Simulation summary

W2Ru5 (space group R-3m), -1.2% biaxial strain in the (0001) plane by DFT-PBEsol => volume 13.9 Å³/atom
Pd2AuTl (space group P42/mmc), at 4 GPa by DFT-PBEsol => volume 16.5 Å³/atom
NiCuAl4 (space group C2/m) by r²SCAN+rVV10 => volume 13.6 Å³/atom
FeNiP (space group P-62m) by DFT-PBEsol => volume 10.6 Å³/atom
BaMgZn2 (space group R3m), +1% uniaxial strain along [0001] by hybrid DFT (HSE06) => volume 28.6 Å³/atom
Hf4BC3 (space group Pm-3m) by MS2 => volume 12.6 Å³/atom
Fe2Ni7 (space group P-62m), +2.4% biaxial strain in the (10-10) plane by EAM (force field) => volume 11.3 Å³/atom
NpBr3 (space group P63/m) by PBEsol+U => volume 29.4 Å³/atom; vs measured: volume = 29.73 Å³/atom (diffraction)
SnSi4Ge4C (space group Cm), (100)-plane biaxial strain: +1.5% by DFT (r2SCAN) => volume 20.4 Å³/atom
Li2SnGeTe4 (space group Cm) by DFT (r2SCAN) (remark: doubtful: it relaxed to a cell whose proportions differ from the given one's by over 8%) => volume 31.9 Å³/atom
CH3SiNO (space group Pnma), at 4 GPa by HSE06+D3(BJ) => volume 9.9 Å³/atom
Mo8Cr (space group I4/mmm) by r²SCAN+rVV10 => volume 15.1 Å³/atom
Tl2YBiS4 (space group Cmmm), 62% unlike-species pairs, P2/m ordering by DFT-PBEsol => volume 24.4 Å³/atom
WMoRu2 (space group P4/mmm) by DFT (LDA) => volume 14.1 Å³/atom
C7H3IN4 (space group P21) by PET-OMAD-S+D3(BJ) (machine-learned potential) => volume 12.2 Å³/atom; vs measured: volume = 13.22 Å³/atom (100 K, diffraction)
SrMoPO2 (space group P4/mmm), at 4 GPa by DFT-PBEsol => volume 14.9 Å³/atom
Sc2Zr2O7 (space group Fd-3m) by SevenNet-l3i5 (machine-learned potential) => volume 12.4 Å³/atom
C8H18N2Se4 (space group C2/m) by r²SCAN+D3(BJ) => volume 11.7 Å³/atom
Ta5Pd (space group C2/m) by PET-OMAD-S (machine-learned potential) => volume 17.2 Å³/atom
Hf2IrGa3 (space group R-3m) by DFT (r2SCAN) => volume 16.4 Å³/atom
Co4CuAl3 (space group P4mm) by PET-OMat-S (machine-learned potential) => volume 12.2 Å³/atom
Li2YbGdF8 (space group I-4) by DFT-PBEsol => volume 11.8 Å³/atom
TaCo6Cu (space group P4/mmm), uniaxial strain ε = +2% along [001] by MACE-MPA-0 (machine-learned potential) => volume 11.8 Å³/atom
Sc2Mn2Ga2C (space group C2/m), at 20 GPa by r²SCAN-L => volume 12.9 Å³/atom